r2SCAN gives La₃GdO₄Cl₄ (space group No. 25) a crystal density of 5.65 g/cm^3, an energy above the convex hull of competing phases of 7 meV atom⁻¹ and an atomisation energy per atom of 6.17 eV atom⁻¹.
HSE06 predicts that Pd₂ThS₄ (space group No. 88) has a computed minimum direct band gap of 1.78 eV.
r2SCAN gives perovskite LaZrO₂N a formation energy of -3.0 eV atom⁻¹.
r2SCAN predicts that NaMg₃Ga₃Te₈ (space group No. 81) has a formation energy of -0.7 eV atom⁻¹.
r2SCAN predicts that PrCuO₂ (space group No. 194) (remark: 4f moments left out) has a magnetic moment of 0.0 μB per atom.
r²SCAN+rVV10 predicts that CsGa₃Te₄ (space group No. 10) has a Wulff area fraction of the main facet family of 38 % and a Wulff shape flatness of 1.3.
r²SCAN+D4 gives thorium(IV) sulfide (ThS₂) (space group No. 164) a crystal density of 5.42 g/cm^3 and an energy above the convex hull of competing phases of 184 meV atom⁻¹. When ThS2 (Pnma) is measured, the density is 7.36 g/cm³ (theoretical density).
r²SCAN+rVV10 predicts that BaCu2TiS4 (space group P2221) has a crystal density of 3.90 g/cm^3, an energy above the convex hull of competing phases of 15 meV atom⁻¹ and an atomisation energy per atom of 4.82 eV atom⁻¹.
HSE06 predicts that Zn₂Ta₂NF₁₁ (space group No. 123) has a formation energy of -2.8 eV atom⁻¹.
HSE06 predicts that zircon-type thulium vanadate (remark: 4f levels left out) has a computed minimum direct band gap of 4.47 eV. Experiment gives it a band gap of 3.7 eV (optical measurement).
r2SCAN gives the (001) VWCoNiB₂ surface (space group No. 31) (spin polarisation off) a specific surface energy of 3.7 J m⁻².
r2SCAN gives UB6O12 (space group Pc) a Wulff area fraction of the main facet family of 89 %.
r²SCAN+U predicts that Cs₃TlMo₂(SO₄)₆ (space group No. 147) has a computed band gap of 2.2 eV.
r2SCAN predicts that CsLaAu₂Bi₂ (space group No. 194) has a magnetic moment of 0.0 μB per atom.
the study of doping limits (r²SCAN, against HSE06's band edges) predicts that Zn₄O(AsO₄)₂ (space group No. 14) has an n-type pinning energy below the CBM of 0.21 eV.
r2SCAN gives ScMnCo (space group No. 91) a formation energy of -0.2 eV atom⁻¹.
r2SCAN predicts that the (100) RbCuSc₂Zr₂F₁₆ surface (space group No. 2) has a specific surface energy of 0.4 J m⁻².
DD-r²SCANH with spin-orbit coupling predicts that Al₂SeS (space group No. 160) has a computed band gap of 2.8 eV.
r²SCAN+rVV10 predicts that Pt₇AuSb₁₆ (space group No. 148) has a B_0 of 117 GPa.
HSE06 gives PbSnTe₃ (space group No. 62) a computed band gap of 0.0 eV.
r2SCAN predicts that a neutral nitrogen vacancy in Li₁₃Zn₁₁N₁₂ (space group No. 1) (N-rich conditions) has a ΔE_f of 0.5 eV.
HSE06 predicts that Hf3TiO8 (space group P-1) has a computed band gap of 4.6 eV.
LDA predicts that ScZr₅Cu₂Ga₂Si₇S₂ (space group No. 59) has a cell volume per atom of 16 Å³ per atom.
r²SCAN+rVV10 gives a neutral tungsten vacancy in orthorhombic tungsten hexafluoride (W-rich conditions) a ΔE_f of 20.4 eV.
r²SCAN+U predicts that Ni₁₃Rh₂O₁₆ (space group No. 166) has a formation energy of -1.2 eV atom⁻¹.
r2SCAN gives the (100) OsSeS surface (space group No. 198) an ionisation energy of 5.0 eV.
r2SCAN predicts that the (101) surface of HfNi12In2Ga13 (space group I-4m2) has a molecular CH₄ adsorption energy (DFT, r2SCAN) of -0.15 eV.
r2SCAN gives the (103) surface of Zn2Sn3Ta2O13 (space group P-1) an ionisation energy of 7.3 eV.
band alignment (HSE06, as a correction to r²SCAN) predicts that the (201) LuHfTaO₆ surface (space group No. 19) (against: GaAs) (remark: about 0.8 eV less on a face of like energy) has a HSE06 conduction band offset relative to GaAs of 2.23 eV.
r2SCAN gives MnScVO₄ (space group No. 91) an elastic shear modulus of 64 GPa and an E of 169 GPa.
QSGW gives In₂P₃N₇ (space group No. 113) a smallest direct gap from quasiparticle self-consistent GW of 4.36 eV.
HSE06 gives TlNiAlBr₆ (space group No. 2) a computed band gap of 3.1 eV.